Calculated properties

crystal	space group	case	functional	remark	result	experimental value
YPt2NiGa4	R-3m	-	SevenNet-l3i5 (machine-learned potential)	-	E_form -0.69 eV/atom	-
Nb2CuCS2	P3m1	-	r2SCAN meta-GGA	-	density of electronic states g(E) within roughly 0.2 eV on either side of the Fermi level 0.262 states/eV per atom; GH 78.11 GPa; E_VRH 202.3 GPa; elastic constant C11 268.1 GPa; elastic constant C12 92.27 GPa; elastic constant C13 115.6 GPa	-
Ba3SrFe2Se9	P3m1	-	DFT (PBEsol)	not the ground state	density of electronic states g(E) within roughly 0.4 eV on either side of the Fermi level 0.692 states/eV per atom; largest local spin magnetic moment μ_spin 2.754 μB	-
TaV2C	Cmcm	-	r2SCAN meta-GGA	-	density of electronic states g(E) within roughly 0.2 eV on either side of the Fermi level 0.386 states/eV per atom	-
PbAuF5	P-1	-	HSE06 hybrid DFT	doubtful	electron effective mass m* 0.84 mₑ	-
C28H10F8Se4	P2_1/c	on the lattice of C28H10F8S4	optB88-vdW	doubtful: the result may owe much to the strain of another method's geometry	electron effective mass m* 3.57 mₑ	-
Mg2SnSiN4	I-42m	+1% uniaxial strain along [001], other dimensions held	DFT (PBEsol)	-	median of the energy distribution of optical transitions 6.697 eV; strain-induced change in total energy 0.817 meV atom⁻¹; applied uniaxial stress (σ > 0 for tension) 2.348 GPa	-
V3Ta5	P4/mmm	+2% biaxial strain in the (001) plane	HSE06 hybrid DFT	-	calculated electronic band gap 0.00 eV	-
rock-salt ScN	Fm-3m	-	DFT-LDA	without LO-TO splitting	highest-frequency Γ mode without LO–TO splitting 320 cm-1	ScN (Fm-3m): highest zone-centre phonon 340.7 cm⁻¹ (film, spectroscopic ellipsometry)
BaCo2Si	Pmmn	-	WC	doubtful: it includes the strain energy of another functional's geometry	E_form -0.23 eV/atom	-
Ti2V3Cu	R-3m	-	HSE06 hybrid DFT	-	softest optical mode frequency at q = 0 (negative if unstable) 115.2 cm-1	-
Sc3ZrAu2	P4/mmm	-	MACE-MPA-0 (machine-learned potential)	-	softest optical mode frequency at q = 0 (negative if unstable) 52.43 cm-1	-